Calculated properties

formula  space group  system  method  calculated energy band gap [eV]  observed
Ti3HfO8  C222  -  DFT-HSE06  3.77  -
Ga3Al2As2Sb3  R3m  -  DFT-PBE  0.00  -
GaZnMn6N2  Fm-3m  -  DFT-PBEsol  0.00  -
RbK3F2Cl2  Pm  -  HSE06@PBE  6.46  -
ZrHfGeSiO8  I-4  -  PBE0@PBE  7.16  -
ZnNaSb  P4/nmm  -  WC  0.00  -
NaCl-type SnSe(110) surface  -  t_film = 4.2 Å  DFT-HSE06  1.77  bulk SnSe (orthorhombic, Pnma): band gap 0.9 eV
SnMg2SiN4(100) surface  I-4  t_film = 4.7 Å  PBE+D3  0.74  -
HfZrN2I2  R3m  sheet, 2 layers  PBE+D3(BJ)  0.74  -
AlGaN2(11-20) surface  P3m1  t_film = 4.7 Å  HSE06@PBE  2.84  -
Sn3SSe5  Cm  two-dimensional crystal, thickness 1 layer  PBEsol+D3  0.83  bulk Sn3SSe5 (alloy, P-3m1): optical gap 1.41 eV (300 K, piezoreflectance)
AlB2N3  Cm  -  HSE06@PBE  4.11  -
PbBaSO5  Cm  -  DFT-PBE  3.51  -
InLiRbCsCl6  R3m  -  r2SCAN+D3(BJ)  3.98  -
GaW4S8(001) surface  F-43m  t_film = 9.8 Å  PW91  0.00  -
Al5PAs3Sb  Cm  (010) surface, 6.1 Å film  HSE06@PBE  0.86  -
rhombohedral GeTe(11-20) surface  -  t_film = 8.3 Å  PBE0@PBE  1.47  bulk GeTe (R3m): optical gap 0.8 eV (crystalline, approximate absorption edge, probably Burstein-shifted above the true gap)
GaSBr  Pmmn  sheet, 2 layers  PBE0@PBE  2.99  -
GaIn3P2As2(010) surface  Cm  t_film = 8.3 Å  HSE06@PBE  1.78  -
AuCo2Mn(110) surface  Pmm2  t_film = 6.4 Å  DFT-PBE  0.00  -
CsCl  -  film with its surfaces parallel to the (001) planes, approximately 14 Å thick  DFT-HSE06  5.84  -
rock-salt HfN  Fm-3m  (110) surface, 12.8 Å film  DFT-PBE  0.00  bulk HfN (Fm-3m): band gap 0 eV (a metal, no gap)
tetragonal Ni2BaAs2(100) surface  -  t_film = 6.1 Å  DFT-PBEsol  0.00  bulk Ni2BaAs2 (I4/mmm): band gap 0 eV (metallic, no gap)
ZrHfSe4  P2/m  -  rSCAN  0.40  -